Computed values

- trigonal VSeTe (space group P-3m1), nanosheet, 3L: PBE+D3(BJ) largest spin moment on one atom 0.897 μB
- trigonal MoRu2Ir2Al4 (space group P3m1), neutral Va_{Al} center (next to 1 Ir, 3 Mo and 6 Ru), supercell size: 36 atoms: rev-vdW-DF2 density of states within about 0.4 eV of the Fermi level 0.631 states/eV per atom
- Cs2Au2Br3Cl3 (space group Fmm2), (110) surface, 16.1 Å film: LDA (remark: doubtful: the k-mesh, or the interpolation on it, may be too coarse) calculated band gap 1.05 eV
- monoclinic La3YO6 (space group Cm), neutral Y_{La} center (site 2 of 3), 30-atom supercell, referenced to the pure elements: PBE (remark: doubtful: it includes the strain energy of another functional's geometry) formation energy -0.53 eV
- orthorhombic CsKS3 (space group Cmc2_1): PBE formation energy -0.82 eV/atom
- rhombohedral AlBAs2 (space group R3m): HSE06@PBE calculated smallest direct gap 1.218 eV
- orthorhombic Si3C(100) surface (space group Pmn2_1), film thickness 6.7 Å: PBEsol mean distance to the nearest neighbour 1.846 Å, distance between the film's outermost nuclei 5.097 Å, shortest distance between two atoms 1.775 Å
- rhombohedral ZnSnCTe(11-20) surface (space group R3m), film thickness 3.8 Å: revPBE electron affinity 3.57 eV
- sphalerite zinc selenide: PBE+D3(BJ) volume 22.6 Å³/atom; vs experiment: volume 22.76 Å³/atom (diffraction)
- tetragonal InAlP2(100) surface (space group P-4m2), film thickness 14.0 Å: r2SCAN mean distance to the nearest neighbour 2.422 Å, distance between the film's outermost nuclei 12.74 Å, shortest distance between two atoms 2.320 Å
- cubic Al4Sb3As (space group P-43m), Zn_{Al} center, site fraction 1/16: RPBE (remark: doubtful: it includes the strain energy of another functional's geometry) substitution energy 0.66 eV
- hexagonal FePtNi2 (space group P-6m2): EAM (force field) lowest optical phonon at the zone centre (negative if imaginary) 70.28 cm⁻¹
- rhombohedral Ba2PCl (space group R-3m), Se_{Cl} center, site fraction 1/7: PBEsol net spin moment of the cell 0.998 μB, largest spin moment on one atom 0.055 μB
- B2 CoFe(110) surface, film thickness 9.9 Å: PBEsol density of states within about 0.2 eV of the Fermi level 0.636 states/eV per atom, spin polarisation near the Fermi level -52.08 %, largest spin moment on one atom 2.833 μB
- tetragonal CsTlClI (space group P4mm): PET-OMat-S (machine-learned potential) lowest optical phonon at the zone centre (negative if imaginary) 20.95 cm⁻¹
- cubic PtInAl(110) surface (space group F-43m), film thickness 11.0 Å: PBE surface energy 0.90 J/m2
- orthorhombic Ni2GeSi(010) surface (space group Pmc2_1), film thickness 5.6 Å: PBE density of states within about 0.2 eV of the Fermi level 0.651 states/eV per atom
- MnP-type nickel germanide: PBE volume 13.7 Å³/atom; vs experiment: volume 13.40 Å³/atom (diffraction)
- α-Bi2O3 (space group P21/c), (100) surface, 10.8 Å film: r2SCAN ionization energy 4.66 eV
- monoclinic BiSb3SeTe5 (space group Cm): PBE+D3(BJ) lattice constant a 19.95 Å, lattice constant b 4.256 Å, lattice constant c 7.388 Å, density 6.887 g/cm³, mean distance to the nearest neighbour 2.975 Å, β of the conventional cell 97.04 °
- orthorhombic SnSi3O8 (space group Immm), neutral Sn_{Si} center (4-fold site), supercell size: 36 atoms: PBE mean outward shift of the defect site's first shell of neighbours 0.217 Å, largest shift of a host atom 0.225 Å
- hexagonal Ge3Si3N8 (space group P-6): optB86b-vdW calculated widest gap near the Fermi level 2.906 eV, calculated gap between filled and empty levels 2.906 eV
- orthorhombic magnesium diboride (MgB2) (space group Cmmm): optB88-vdW density of states within about 0.4 eV of the Fermi level 0.226 states/eV per atom
- trigonal Ga2NP (space group P3m1): LDA density of states within about 0.4 eV of the Fermi level 0.069 states/eV per atom